Q: What does HSE06 give for CaNbO4 (space group P-1)?
A: The calculated lowest direct bandgap is 4.76 eV.

Q: What does r²SCANh give for BaZrN2 (space group P4/nmm)?
A: The calculated lowest direct bandgap is 2.10 eV, the calculated band gap with SOC is 2.05 eV, the calculated density is 5.86 g/cm³ and the energy above the lowest-energy combination of other phases is -139 meV/atom.
In experiments on it, the smallest direct gap is 1.99 eV (298 K, diffuse reflectance) and the band gap is 1.97 eV (polycrystal, optical absorption edge).

Q: What does HSE06 give for triclinic NbO₆SbTi (space group P-1, #2)?
A: The calculated lowest direct bandgap is 3.44 eV.

Q: What does HSE06 give for monoclinic BaGeMg₃N₄ (space group Cm, #8)?
A: The calculated lowest direct bandgap is 2.78 eV, the calculated density is 4.61 g/cm³ and the energy above the lowest-energy combination of other phases is 20 meV/atom.